{"compound": "rutile MgF2", "space_group": "P42/mnm", "system": "started as Pnnm", "method": "r2SCAN", "remark": "without LO-TO splitting", "highest zone-center phonon frequency [cm-1]": 526, "measured": "highest zone-centre phonon 515 cm⁻¹ (polarized Raman scattering at room temperature)"}
{"compound": "ordered Ca2NCl0.5I0.5", "space_group": "P-6m2, hexagonal", "system": "-2% uniaxial deformation along [11-20]", "method": "LDA", "calculated band gap [eV]": 2.07}
{"compound": "chalcopyrite MgSiP2", "space_group": "I-42d", "method": "rSCAN", "calculated smallest direct gap [eV]": 1.614, "measured": "band gap 2.03 eV (chalcopyrite, 298 K, pseudodirect, E perpendicular to c, photoconductivity)"}
{"compound": "zinc(II) oxide", "space_group": "F-43m, cubic", "system": "ε = +2.4% along [001], all other strain components zero", "method": "HSE06", "lowest optical phonon at the zone centre (negative if imaginary) [cm⁻¹]": 365.1}
{"compound": "W3Fe", "space_group": "R-3m, rhombohedral", "method": "r2SCAN", "formation energy [eV/atom]": 0.20}
{"compound": "1T-niobium diselenide", "method": "rVV10", "volume [Å³/atom]": 22.7, "measured": "NbSe2 (P-6m2): volume 21.56 Å³/atom (diffraction)"}
{"compound": "BeCdHg2Te4", "space_group": "I-4", "method": "TPSSh", "volume [Å³/atom]": 31.9}
{"compound": "SiH3I", "space_group": "Pmn21", "system": "at 3 GPa", "method": "GLLB-SC", "calculated smallest direct gap [eV]": 4.535}
{"compound": "Rb2In2PbSn", "space_group": "P4mm, tetragonal", "system": "shear strain of +1.8% between the [001] and [110] directions", "method": "PBEsol", "remark": "doubtful", "density of states within about 0.2 eV of the Fermi level [states/eV per atom]": 0.199}
{"compound": "Ba2SnNbO6", "space_group": "Fm-3m, cubic", "method": "vdW-DF-cx", "calculated band gap [eV]": 0.00}
{"compound": "Cu2Al3", "space_group": "P-3m1, trigonal", "system": "shear strain of +1.2% between the [11-20] and [0001] directions", "method": "r2SCAN", "lowest optical phonon at the zone centre (negative if imaginary) [cm⁻¹]": 129.6}
{"compound": "Si2Sb2Te5Se", "space_group": "P1", "method": "HSE06+D3(BJ)", "remark": "doubtful: it includes the strain energy of another functional's geometry", "energy of mixing from SiSbTe3 and SiSbSe3 in the R-3 structure [meV/atom]": 3.132}